Computed values

Task: estimate the r2SCAN result for L21 Ru2HfAl.
Answer: density of states at the Fermi level 0.88 per eV per atom

Task: estimate the r2SCAN result for Cs2Sb2OF10 (space group P2/c, No. 13).
Answer: Sb quadrupolar coupling constant CQ (absolute value) 81.8 MHz, highest zero-field quadrupole resonance frequency of the Sb nuclei 23.6 MHz, electric field gradient Vzz at O 13.1 ×10²¹ V/m², asymmetry parameter of the electric field gradient at O 0.52, O quadrupolar coupling constant CQ (absolute value) 8.12 MHz and highest zero-field quadrupole resonance frequency of the O nuclei 2.32 MHz

Q: What does r2SCAN give for PtIrO4 (space group P2/m)?
A: The mean atoms-in-molecules (AIM) charge on Pt is 1.69 e, the mean atoms-in-molecules (AIM) charge on Ir is 1.88 e and the mean atoms-in-molecules (AIM) charge on O is -0.89 e.

Task: estimate the r²SCAN shifted to the HSE06 gap result for EuI2·2H2O (space group C2/c, No. 15).
Answer: static refractive index n(0) 1.82, electronic dielectric constant 3.32, n at 589 nm 1.86, birefringence Δn at long wavelengths 0.102, birefringence at a wavelength of 589 nm 0.110 and Abbe number Vd 31

Q: What does r²SCAN+U give for Tl2AgCuF8 (space group P-1, No. 2)?
A: The density of states at the Fermi level is 0.11 per eV per atom.

Task: estimate the GW (G0W0@r²SCAN) result for Sr2CaMoO6 (space group Pmmn, No. 59).
Answer: calculated direct gap Eg^dir 4.06 eV, Z factor at the valence band edge 0.74, spectral weight of the quasiparticle peak at the CBM 0.78, calculated SOC-corrected band gap 3.95 eV and calculated direct band gap with SOC 4.06 eV
Experimentally, Sr2CaMoO6 (P21/c) has an optical gap of 2.7 eV (at room temperature, from the onset of optical absorption) and a band gap of 2.7 eV (powder, diffuse reflectance).

Q: What does r2SCAN give for Ba2GaNbO6 (space group R-3m, No. 166)?
A: The electron effective mass is 2.10 m_e.

Q: What does r2SCAN give for Sc4FeAu3 (space group P4/mmm)?
A: The slope of ln(magnetic moment) vs. ln(volume) is 1.65 and the bulk modulus is 101 GPa.

Task: estimate the r²SCAN+rVV10 result for TaWTe4 (space group Cm, No. 8).
Answer: mean atoms-in-molecules (AIM) charge on Ta 1.21 e, mean atoms-in-molecules (AIM) charge on W 0.54 e and mean atoms-in-molecules (AIM) charge on Te -0.44 e

Task: estimate the r²SCAN+rVV10 result for RbMnThS3 (space group Cmcm, No. 63).
Answer: magnetization M 0.7 μB per atom

Q: What does r²SCAN+rVV10 give for C11H11CaNO7 (space group P-1, No. 2)?
A: The C24 is 0.8 GPa, the C25 is 0.3 GPa, the C26 is -0.1 GPa, the C34 is 5.5 GPa, the C35 is 4.1 GPa and the C36 is 4.4 GPa.

Task: estimate the r2SCAN result for Ca5Zn2Sn5 (space group Immm).
Answer: imaginary part of the dielectric constant due to interband transitions at 3 eV 16 and imaginary part of the dielectric constant due to interband transitions at 5 eV 5.2

Task: estimate the r²SCAN+rVV10 result for Ca2CdBiSb (space group Cmc21, No. 36).
Answer: volume per atom 30 Å³/atom

Q: What does r2SCAN give for Co4AlS8 (space group F-43m)?
A: The bare plasma frequency ωpl is 1.07 eV, the rms band velocity at the Fermi level is 1.04 ×10⁵ m/s, the product of resistivity and mean free path is 49.5 ×10⁻¹⁶ Ω m² and the charge-current spin polarization Pj is -95 %.

Q: What does r2SCAN give for Sc2ZrZn (space group P4/mmm)?
A: The Sc 3d PDOS at EF (states/eV/Sc atom) is 0.88, the Zr 4d PDOS at EF (states/eV/Zr atom) is 1.02 and the Zn 3d PDOS at EF (states/eV/Zn atom) is 0.013.

Q: What does r2SCAN give for Fe2MnGe (space group P4/mmm, No. 123)?
A: The magnetic moment at the Fe site is 2.48 Bohr magnetons, the magnetic moment at the Mn site is 2.84 Bohr magnetons and the magnetic moment at the Ge site is -0.19 Bohr magnetons.

Q: What does r2SCAN give for Ca2MgRh2In3 (space group Cm, No. 8)?
A: The heat of formation is -0.6 eV per atom.

Q: What does HSE06 give for Ag4TeS (space group Imma)?
A: The calculated E_gap is 0.0 eV.

Task: estimate the r2SCAN result for recoil-free γ-ray resonance absorption by europium-151 in SrEuMgWO6 (space group F-43m, No. 216).
Answer: δ(Eu) relative to EuF3 -13.2 mm/s and Eu quadrupole coupling constant 0.00 mm/s

Task: estimate the r2SCAN result for (H3O)LiSO4 (space group Pna21, No. 33).
Answer: C44 16.1 GPa, C55 16.5 GPa and C66 19.7 GPa

Q: What does r2SCAN give for LaY3S6 (space group P21/m, No. 11)?
A: The electron effective mass mn* (density of states) is 0.83 m_e, the conduction band effective density of states Nc at 300 K is 1.9e+19 cm⁻³, the energy separation to the next conduction band is 0.58 eV, the mh is 0.71 m_e, the effective hole mass for density of states calculations is 0.87 m_e and the effective DOS Nv (T = 300 K) is 2e+19 cm⁻³.

Q: What does r²SCAN+U give for MgTiMo(PO4)3 (space group R3c, No. 161)?
A: The occupation n_2p per O atom is 5.0 and the O 2p-band center vs. VBM (occupied states) is -4.88 eV.

Q: What does r2SCAN give for CaPtAs (space group I41md, No. 109)?
A: The ρλ product along the least favorable axis is 30.0 ×10⁻¹⁶ Ω m².

Task: estimate the HSE06 result for Sr12Al14O33 (space group I-4, No. 82).
Answer: calculated E_gap 2.8 eV